With MACE-MPA-0 (machine-learned potential), we obtain for Na2H4NiSe2O10 (P-1) (-2% biaxial strain in the (100) plane) a volume of 11.1 Å³ per atom. Calculations on TlGaSeTe (Fmmm, No. 69) with LDA yield a volume of 27.1 Å³ per atom. With PET-MAD-S 1.6 (machine-learned potential), we obtain for Ta2Si2CGe3 (Cmm2, No. 35) a volume of 16.6 Å³ per atom. Calculations on AuBi3 (P4/mmm, No. 123) (at p = 2 GPa) with PBEsol yield a volume of 29.1 Å³ per atom. In experiments on unstrained PbSe (Fm-3m), the volume is 28.71 Å³/atom (diffraction). With PET-MAD-S 1.6 (machine-learned potential), we obtain for rock-salt PbSe (Fm-3m) (-2% biaxial strain in the (001) plane) a volume of 28.6 Å³ per atom. In the lab, unstrained K2CaC2O6 (R-3m) shows a volume of 13.80 Å³/atom (diffraction). With PBEsol+D3, we obtain for K2CaC2O6 (R-3m) (+4.5% uniaxial strain along [1-100]) a volume of 13.5 Å³ per atom. Calculations on Cs6O2BrI (P4/mmm, No. 123) with PBE+D3(BJ) yield a volume of 40.5 Å³ per atom. When unstrained TaV2 (Fd-3m) is measured, the volume is 15.29 Å³/atom (diffraction). With PBEsol, we obtain for C15 TaV2 (under biaxial strain of -3% in the (001) plane) a volume of 14.2 Å³ per atom. With GFN1-xTB (tight binding), we obtain for V5HfCN5 (P3m1, No. 156) a volume of 8.8 Å³ per atom. With PBE, we obtain for LaFe9P5 (P6_3/mmc, No. 194) a volume of 13.0 Å³ per atom. Calculations on SnSiC2 (P63mc) with PET-OMat-S (machine-learned potential) yield a volume of 13.4 Å³ per atom. With PET-MAD-S 1.6 (machine-learned potential), we obtain for Mg2TlZn (F-43m) a volume of 21.4 Å³ per atom.